Computed values

Hf₃Y₂Te₂ in I4/mmm, compare: mixture | LDA | volume in LDA: 23.89 Å³ per atom | formation energy in LDA: -0.784 eV per atom
Ho₁₄Si₄As₁₃ in P3̄m1, compare: mixture | LDA (remark: 4f levels left out) | volume in LDA: 21.89 Å³ per atom | formation energy in LDA: -1.369 eV per atom
Sc₁₆Zn₇RaO₃₂ in P4̄3m, compare: mixture | LDA | volume in LDA: 11.76 Å³ per atom | formation energy in LDA: -3.265 eV per atom
LiLaAg15Ga8Al7Se32 in P2, compare: mixture | LDA | volume in LDA: 23.64 Å³ per atom | formation energy in LDA: -0.534 eV per atom
strontium peroxide in I4/mmm, compare: structure | LDA | volume in LDA: 13.01 Å³ per atom | formation energy in LDA: -2.256 eV per atom [observed: volume 13.76 Å³/atom (diffraction), formation enthalpy -633.6 kJ/mol (298 K, Kubaschewski thermochemical tables)]
MnCa₃N₃ in P6₃/m, compare: structure | LDA | volume in LDA: 14.91 Å³ per atom | formation energy in LDA: -1.132 eV per atom | largest moment on an atom in LDA: 0.97 μB
Na2Si(PO4)2 in P-3, compare: mixture | LDA | volume in LDA: 11.35 Å³ per atom | formation energy in LDA: -2.656 eV per atom
NiZr8As4Te8 in R-3m, compare: mixture | LDA | volume in LDA: 22.82 Å³ per atom | formation energy in LDA: -1.008 eV per atom | largest moment on an atom in LDA: 0.00 μB
FeCr₁₇Si₃₆ in P4/mmm, compare: mixture | LDA | volume in LDA: 11.36 Å³ per atom | formation energy in LDA: -0.458 eV per atom | largest moment on an atom in LDA: 0.70 μB
Sc5Ta2N5 in I4/mmm, compare: mixture | LDA | volume in LDA: 12.20 Å³ per atom | formation energy in LDA: -1.842 eV per atom
Sr7PtSn8O24 in P4mm, compare: mixture | LDA | volume in LDA: 13.00 Å³ per atom | formation energy in LDA: -2.381 eV per atom
Rh₆Pt₃Se₁₆ in P2/m, compare: mixture | LDA | volume in LDA: 19.07 Å³ per atom | formation energy in LDA: -0.404 eV per atom
Zn₄CuBa₄Cs₂Ge₄Si₂₅ in I4̄, compare: mixture | LDA | volume in LDA: 20.67 Å³ per atom | formation energy in LDA: -0.231 eV per atom
AlPtNb in F4̄3m, compare: mixture | LDA | volume in LDA: 17.79 Å³ per atom | formation energy in LDA: -0.682 eV per atom